1. GaInAsSb (#160), +3% biaxial strain in the (10-10) plane: MACE-MPA-0 (machine-learned potential) atomic volume 31.2 Å^3/atom
2. Hg2Zn2Se3Te (#6): DFT-PBEsol atomic volume 26.8 Å^3/atom
3. clinopyroxene FeCaSi2O6, -2% biaxial strain in the (100) plane: DFT-PBEsol atomic volume 10.8 Å^3/atom; vs experimental value: unstrained FeCaSi2O6 (C2/c): volume 11.27 Å³/atom (297 K, diffraction)
4. ZnCdS2 (#156), -3% biaxial strain in the (11-20) plane: DFT-PBE atomic volume 22.6 Å^3/atom
5. MoSSe (#187), +2% biaxial strain in the (0001) plane: PBE+D3(BJ) atomic volume 19.1 Å^3/atom
6. In2AsSb (#115), at 3 GPa: MACE-MPA-0 (machine-learned potential) atomic volume 31.1 Å^3/atom
7. SnTiSr2O6 (#87), -0.5% biaxial strain in the (001) plane: PET-MAD-S 1.6 (machine-learned potential) atomic volume 12.5 Å^3/atom
8. GeSiO4 (#113), -2.4% biaxial strain in the (100) plane: PET-OMat-S (machine-learned potential) atomic volume 8.6 Å^3/atom
9. BiSbSe3 (#12): PBE+D3(BJ) atomic volume 26.8 Å^3/atom
10. FeTi (#221), at 8 GPa: MACE-MPA-0 (machine-learned potential) atomic volume 12.4 Å^3/atom; vs experimental value: FeTi (Pm-3m) at ambient pressure: volume 13.18 Å³/atom (diffraction)
11. NiHfSi2 (#51): DFT-PBE atomic volume 15.2 Å^3/atom
12. Sn3MoS8 (#166), -1% biaxial strain in the (0001) plane: PET-MAD-S 1.6 (machine-learned potential) atomic volume 23.2 Å^3/atom
13. tistarite (titanium(III) oxide), +2% biaxial strain in the (10-10) plane: DFT-PBE atomic volume 10.8 Å^3/atom; vs experimental value: unstrained Ti2O3 (R-3c): volume 10.53 Å³/atom (diffraction)
14. B20 cobalt monogermanide (#198), at 10 GPa: DFT-PBE atomic volume 11.8 Å^3/atom
15. Ge3Si3N8 (#174), +2% uniaxial strain along [0001]: PET-OMat-S (machine-learned potential) atomic volume 11.8 Å^3/atom
16. bismuth antimonide (#160): DFT-PBE atomic volume 34.4 Å^3/atom